r2SCAN gives YAlO$_3$ (Cmcm) a volume of 10.2 Å³ per atom. In the lab, YAlO3 (P63/mmc) shows a volume of 12.34 Å³/atom (diffraction).
BEEF-vdW predicts that ErAlB4 (Pbam) has a volume of 10.0 Å³ per atom.
r2SCAN+rVV10 gives BaCa$_2$Te$_3$ (I4/mmm) a volume of 36.1 Å³ per atom.
PBEsol predicts that YOs2B2 (Fddd) has a volume of 14.3 Å³ per atom.
r2SCAN+rVV10 predicts that LuAgTe$_2$ (P2/m) has a volume of 30.3 Å³ per atom.
r2SCAN+rVV10 gives Na$_4$Pd$_9$Pb$_3$ (Pm-3m) a volume of 17.2 Å³ per atom.
r2SCAN predicts that Ta$_2$Co (I4/mcm) has a volume of 15.3 Å³ per atom. In the lab, it shows a volume of 15.49 Å³/atom (diffraction).
r2SCAN gives V3W2Si3 (P3) a volume of 13.6 Å³ per atom.
r2SCAN predicts that Co2TaIn (Fm-3m) has a volume of 14.3 Å³ per atom.
r2SCAN predicts that LaRh (P6$_3$/mmc) has a volume of 24.8 Å³ per atom.
PBE predicts that rocksalt ZnS (Fm-3m) has a volume of 16.6 Å³ per atom. In the lab, ZnS (4-layer polytype, P63mc) shows a volume of 19.81 Å³/atom (diffraction).
r2SCAN predicts that ScPdAu$_2$ (I4/mmm) has a volume of 17.0 Å³ per atom.
r2SCAN gives Dy$_5$Pd$_2$Pb (I4/mcm) a volume of 25.7 Å³ per atom.
r2SCAN gives TiW3 (Immm) a volume of 15.8 Å³ per atom.
r2SCAN gives BaCuSb (P4/nmm) a volume of 28.6 Å³ per atom.
r2SCAN predicts that ScGaTeO6 (P312) has a volume of 11.2 Å³ per atom.